Computed values

[r2SCAN] thallium mercury zirconium fluoride (TlHgZrF7) (space group Cmcm): r²SCAN bandgap excluding SOC = 4.40 eV
[r2SCAN] CaGeI4 (space group C2/m): r²SCAN bandgap excluding SOC = 2.62 eV
[r2SCAN] Bi4Mg(P2O7)4 (space group P1): r²SCAN bandgap excluding SOC = 0.46 eV
[r2SCAN] potassium zinc phosphide (KZn4P3) (space group R-3m): r²SCAN bandgap excluding SOC = 0.73 eV
[r2SCAN] M'-type LuTaO4: r²SCAN bandgap excluding SOC = 4.64 eV
[r2SCAN] Sr4CoTaO8 (space group Cmmm): r²SCAN bandgap excluding SOC = 1.70 eV
[r2SCAN] SbPO4 (space group P21/m): r²SCAN bandgap excluding SOC = 4.65 eV
[r2SCAN] BaTa2O6 (space group P-31m): r²SCAN bandgap excluding SOC = 4.86 eV [lab value: BaTa2O6 (orthorhombic): band gap = 4.1 eV]
[r2SCAN] SrLaCuTeSe2 (space group Cmcm): r²SCAN bandgap excluding SOC = 1.34 eV
[r2SCAN] K5SiO4(OH) (space group C2/m): r²SCAN bandgap excluding SOC = 3.80 eV
[r2SCAN] LaI2Cl (space group Cmcm): r²SCAN bandgap excluding SOC = 2.93 eV
[r2SCAN] Ca2P2O7 (space group C2/m): r²SCAN bandgap excluding SOC = 5.99 eV [lab value: Ca2P2O7 (phase not stated): optical gap = 8.3 eV]
[r2SCAN] calcium bismuth telluride (Ca4Bi2Te) (space group I-42d): r²SCAN bandgap excluding SOC = 1.47 eV
[r2SCAN] Ba-Sr-Hg-Sn compound BaSrHgSn (space group F-43m): r²SCAN bandgap excluding SOC = 0.32 eV
[r2SCAN] C6H4Cl3N (space group P21): r²SCAN bandgap excluding SOC = 3.34 eV
[r2SCAN] PbBiO2I (space group Cmcm): r²SCAN bandgap excluding SOC = 2.41 eV [lab value: PbBiO2I (alloy, I4/mmm): band gap = 2.2 eV (absorption edge in diffuse reflectance at ambient pressure)]
[r2SCAN] Cd3(PO4)2 (space group P21/c): r²SCAN bandgap excluding SOC = 2.92 eV
[r2SCAN] Fr2AsOF5 (space group I4mm): r²SCAN bandgap excluding SOC = 4.00 eV
[r2SCAN] K2Pb3Br8 (space group C2/m): r²SCAN bandgap excluding SOC = 3.43 eV
[r2SCAN] cesium lead magnesium bromide (Cs2PbMgBr6) (space group Fm-3m): r²SCAN bandgap excluding SOC = 3.52 eV
[r2SCAN] gibbsite (Al(OH)3): r²SCAN bandgap excluding SOC = 5.95 eV
[r2SCAN] strontium niobium oxide (Sr4Nb2O9) (space group Immm): r²SCAN bandgap excluding SOC = 3.36 eV
[r2SCAN] Na2Zn(PO4)(OH) (space group P21/c): r²SCAN bandgap excluding SOC = 4.36 eV
[r2SCAN] LaBiSnO6 (space group P-31c): r²SCAN bandgap excluding SOC = 2.61 eV
[r2SCAN] rubidium sodium iodide (RbNa2I3) (space group Immm): r²SCAN bandgap excluding SOC = 4.08 eV
[r2SCAN] NaCaAsO4 (space group Pnma): r²SCAN bandgap excluding SOC = 4.52 eV
[r2SCAN] Cs2Th(BO3)2 (space group R-3m): r²SCAN bandgap excluding SOC = 4.80 eV
[r2SCAN] C9H10O3 (space group P21): r²SCAN bandgap excluding SOC = 3.69 eV
[r2SCAN] lithium cadmium scandium chloride (LiCdScCl6) (space group P-31c): r²SCAN bandgap excluding SOC = 4.10 eV
[r2SCAN] C10H12O3 (space group P21): r²SCAN bandgap excluding SOC = 4.12 eV
[r2SCAN] PdSO4 (space group C2/c): r²SCAN bandgap excluding SOC = 1.47 eV
[r2SCAN] WMoTe2Se2 (space group P3m1): r²SCAN bandgap excluding SOC = 0.40 eV